Calculated properties

formula	symmetry	case	method	remark	result	expt.
HgMg3S2Se2	P3m1	-	GW (G₀W₀@PBE)	-	theoretical E$_{g}$^dir 1.951 eV	-
KCrP$_{2}$O$_{7}$	C2	at the lattice parameters of KCrAs$_{2}$O$_{7}$	HSE06	-	maximum spin magnetic moment on a single atom 2.909 Bohr magnetons	-
cesium iron selenide (CsFeSe$_{2}$)	Immm	ISPIN = 1	PBE	-	a-axis lattice constant 5.393 Å; b 7.267 Å; unit-cell parameter c 12.76 Å; ρ$_{calc}$ 4.603 g/cm^3; mean nearest-neighbor separation 2.602 Å	-
BFO	R3c	-	PBE	not the ground state	average DOS within approximately ±0.2 eV of the Fermi level 0.588 states/eV per atom; spin polarisation near the Fermi level -56.72 %; maximum spin magnetic moment on a single atom 2.733 Bohr magnetons	ordered moment = 4.11 μB (rhombohedrally distorted perovskite, single crystal, for Fe)
Li2TaNbO6	R3	+1.6% biaxial strain in the (0001) plane, other dimensions held	mBJ	doubtful	average electron effective mass 1.92 m₀	-
ferroelectric orthorhombic hafnium dioxide	-	-	PBE	without LO-TO splitting	top zone-centre optical mode 720 cm⁻¹	HfO2 (P21/c): highest zone-centre phonon = 773 cm⁻¹ (Raman scattering)
PtNi$_{3}$Ge$_{2}$Si$_{2}$	Pm	+1% strain along the [010] axis, no transverse cell relaxation	PBEsol	-	mean nearest-neighbor separation 2.334 Å; minimum first-shell distance around Ge 2.312 Å; maximum first-shell bond length around germanium 2.908 Å	-
Rb4CoO3	P-1	-	r²SCAN	-	maximum spin magnetic moment on a single atom 2.480 Bohr magnetons	-
wurtzite boron nitride	-	ε$_{biax}$ = +0.8% in the (11$\bar{2}$0) plane	GFN1-xTB (tight binding)	-	reciprocal of the direction-averaged inverse hole effective mass 0.982 m₀; E$_{strain}$ 2.340 meV per atom; average in-plane stress (tensile positive) 7.878 GPa	-
LiAgTe	P4/nmm	-	MACE-MPA-0 (machine-learned potential)	-	bulk modulus B 43 GPa	-
cubic perovskite barium ruthenate	-	pressure: 6 GPa	HSEsol	-	maximum spin magnetic moment on a single atom 1.084 Bohr magnetons	-
barium zirconium titanium oxide (Ba$_{2}$ZrTiO$_{6}$)	P4/mmm	under uniaxial strain of +1.2% in the [110] direction	PBE	-	atomic volume 14.2 Å3/atom	-
Pb3MgO4	P4/mmm	-	LDA	-	lowest zone-center optical phonon frequency (negative if imaginary) -348.7 cm⁻¹	-
CuBiO2	Pnma	-	PBEsol	-	average electron effective mass 0.83 m₀	-
ordered GaP$_{0.6}$As$_{0.4}$	Imm2	-	PBEsol	doubtful	direction-averaged optical dielectric constant 11.70; direction-averaged n(0) 3.420	-
Nb$_{2}$SiS	Imm2	-	SevenNet-0 (machine-learned potential)	-	lowest zone-center optical phonon frequency (negative if imaginary) 107.0 cm⁻¹	-
PtNiGeSi	P2$_{1}$/m	under uniaxial strain of +1.5% in the [010] direction	PBEsol	-	atomic volume 14.1 Å3/atom	-
Pt2InP	Pmn21	-2% uniaxial strain along [001]	PBEsol	-	atomic volume 16.8 Å3/atom	-
In2SeS	P-6m2	+3% biaxial strain in the (0001) plane	HSE06	-	theoretical E$_{g}$^dir 0.784 eV	-
lanthanum scandium aluminum oxide (LaScAl$_{2}$O$_{6}$)	R32	-	PBE	-	atomic volume 10.6 Å3/atom	-
platinum nickel silicide (PtNi$_{3}$Si$_{4}$)	P2$_{1}$	-	PBE	-	theoretical band gap 0.00 eV	-
Pb2TiSnO6	I4mm	at 1.5 GPa	PET-OMat-S (machine-learned potential)	-	atomic volume 14.5 Å3/atom	-
MoSSe	-	2D form, isotropic in-plane strain of +1.5%	PBEsol	-	E$_{strain}$ 5.989 meV per atom; average in-plane stress (tensile positive) 2.228 N/m	-
Ce2ZrO6	P-3m1	+1.6% biaxial strain in the (0001) plane	PBE	-	theoretical band gap 1.69 eV	-
ordered GeS$_{1.5}$Se$_{0.5}$	P3m1	-	MACE-MPA-0+D3(BJ) (machine-learned potential)	-	lowest zone-center optical phonon frequency (negative if imaginary) 23.95 cm⁻¹	-
CdZnSSe	P3m1	pressure: 2 GPa	Stillinger-Weber (force field)	-	lowest zone-center optical phonon frequency (negative if imaginary) 94.52 cm⁻¹	-
ScBPAs	R3m	-	HSEsol+SOC	-	theoretical E$_{g}$^dir 1.339 eV	-
fergusonite YNbO4	C2/c	at 5 GPa	r²SCAN	-	atomic volume 11.9 Å3/atom	YNbO4 (C2/c) at ambient pressure: volume = 12.36 Å³/atom (diffraction)
ZrN	P63/mmc	-0.5% uniaxial strain along [0001]	r²SCAN	-	atomic volume 12.0 Å3/atom	unstrained ZrN (Fm-3m): volume = 11.99 Å³/atom (diffraction)
tungsten diphosphide	C2/m	under uniaxial strain of +2.4% in the [001] direction	AM05	-	average DOS within approximately ±0.2 eV of the Fermi level 0.256 states/eV per atom	-
ordered Mg$_{0.5}$Zn$_{0.5}$O	Pm	ε$_{biax}$ = +1% in the (001) plane	PBE	-	maximum first-shell bond length around oxygen 2.191 Å; (001) out-of-plane strain -0.573 %	-
Si	Ia-3	-	LDA (VWN)	doubtful: it includes the strain energy of another functional's geometry	ΔE relative to Cmcm 22.45 meV per atom	-